Calculated properties

When the (001) surface of Pb2HgO2F2 (space group C2/m) is calculated with r2SCAN+rVV10, the χ (semilocal DFT) is 2.80 eV and the ionization energy (IE) calculated with a semilocal XC functional is 5.72 eV.
We ran r2SCAN+rVV10 on the LaZrTa3O11(001) surface (space group #5) (remark: from the mean of two faces 0.9 eV apart) and found that its χ (semilocal DFT) is 4.01 eV and its ionization energy (IE) calculated with a semilocal XC functional is 7.88 eV.
When the NaTaO3(001) surface (space group #12) is calculated with r2SCAN+rVV10, the χ (semilocal DFT) is 1.72 eV and the ionization energy (IE) calculated with a semilocal XC functional is 5.94 eV.
We ran r2SCAN+rVV10 on the CdAlAsSe(11-20) surface (space group #160) and found that its χ (semilocal DFT) is 3.94 eV and its ionization energy (IE) calculated with a semilocal XC functional is 5.71 eV.
When the (100) surface of Sc4C3 (space group I-43d) is calculated with r2SCAN+rVV10, the χ (semilocal DFT) is 2.53 eV and the ionization energy (IE) calculated with a semilocal XC functional is 3.07 eV.
We ran r2SCAN+rVV10 on the TiGeO4(100) surface (space group #65) and found that its χ (semilocal DFT) is 6.10 eV and its ionization energy (IE) calculated with a semilocal XC functional is 7.82 eV.
When the α-Hf2O(PO4)2(10-1) surface is calculated with r2SCAN+rVV10, the χ (semilocal DFT) is 1.90 eV and the ionization energy (IE) calculated with a semilocal XC functional is 7.49 eV.
When the CsCuTe3(010) surface (space group #15) is calculated with r2SCAN meta-GGA, the χ (semilocal DFT) is 3.35 eV and the ionization energy (IE) calculated with a semilocal XC functional is 3.86 eV.
When the SrZr(PO4)2(001) surface (space group #2) is calculated with r2SCAN+rVV10, the χ (semilocal DFT) is 3.45 eV and the ionization energy (IE) calculated with a semilocal XC functional is 8.34 eV.
We ran r2SCAN+rVV10 on the ordered In0.875Ga0.125As(110) surface (space group #216) and found that its χ (semilocal DFT) is 4.81 eV and its ionization energy (IE) calculated with a semilocal XC functional is 5.07 eV.
When the ordered ZnTe0.5S0.5(112) surface (space group #115) is calculated with r2SCAN+rVV10, the χ (semilocal DFT) is 4.10 eV and the ionization energy (IE) calculated with a semilocal XC functional is 5.49 eV.
When the Ca2NiTeO6(011) surface (space group #14) is calculated with r2SCAN+U+rVV10 (remark: about 1.0 eV more on a face of like energy), the χ (semilocal DFT) is 2.23 eV and the ionization energy (IE) calculated with a semilocal XC functional is 5.52 eV.
When the (010) surface of CsZnScSe3 (space group Cmcm) is calculated with r2SCAN+rVV10 (remark: about 2.0 eV more on a face of like energy), the χ (semilocal DFT) is 0.74 eV and the ionization energy (IE) calculated with a semilocal XC functional is 2.72 eV.
When the (01-12) surface plane of hematite (Fe2O3) is calculated with r2SCAN+U+rVV10 (remark: about 0.8 eV less on a face of like energy), the χ (semilocal DFT) is 3.87 eV and the ionization energy (IE) calculated with a semilocal XC functional is 6.31 eV. When Fe2O3 (hematite (alpha, corundum type), R-3c) is measured, the ionisation energy is 6.6 eV (film, photoelectron spectroscopy). When Fe2O3 (α, R-3c) is measured, the electron affinity is 4.5 eV.
When the AlSiTe(0001) surface (space group #166) is calculated with r2SCAN+rVV10, the χ (semilocal DFT) is 3.48 eV and the ionization energy (IE) calculated with a semilocal XC functional is 4.61 eV.
When the NaMgSb(001) surface (space group #129) is calculated with r2SCAN+rVV10, the χ (semilocal DFT) is 1.76 eV and the ionization energy (IE) calculated with a semilocal XC functional is 3.21 eV.